Simulation summary

Compound; Symmetry; Method; Mean atomic volume [Å^3/atom]; experiment
PbCu2TeS2; Cmc21; r2SCAN; 24; -
GaSiO3; I41/a; r2SCAN; 16; -
SrBa4O5; R-3m; r2SCAN; 20; -
Sc2MgO4; Fd-3m; r2SCAN; 12; -
tetragonal ZrOS; P4/nmm; r2SCAN; 14; ZrOS (P213): volume 15.40 Å³/atom (diffraction)
V5SiC2; Cmcm; r2SCAN; 11; -
K3Au3Sb2; R-3m; r2SCAN+rVV10; 29; volume 29.83 Å³/atom (diffraction)
V5Se8; C2/m; r2SCAN; 20; -
Ag2Tl2GeTe4; P2/c; vdW-DF-cx; 29; -
Mn5O8; C2/m; r2SCAN+U; 11; volume 10.42 Å³/atom (diffraction)
cadmium(II) chloride; R-3m; rev-vdW-DF2; 25; volume 24.94 Å³/atom (diffraction)
In2Sc3Te6; C2/m; r2SCAN; 32; -
PtRh3LaB; P6/mmm; r2SCAN; 16; -
V2Sc4O9; P-3c1; r2SCANh; 11; -
breyite (CaSiO3); P-1; r2SCAN; 13; volume 12.18 Å³/atom (diffraction)
AgYTe2; P-421m; r2SCAN; 30; -
Fe2Er3Si3; Cmcm; PBEsol; 17; -
CaMgS2; R-3m; r2SCAN+rVV10; 20; -
Bi2Ti2EuO; P4/mmm; r2SCAN; 23; -
elpasolite CLYB; -; r2SCAN+rVV10; 33; -
zinc-blende boron phosphide; F-43m; HSE06; 12; volume 11.68 Å³/atom (diffraction)
Cd5TeS4; I-4; r2SCAN+rVV10; 27; -
Ti2VC3; Immm; r2SCAN; 10; -
Ni4Ti3As4; P-43m; r2SCAN; 16; -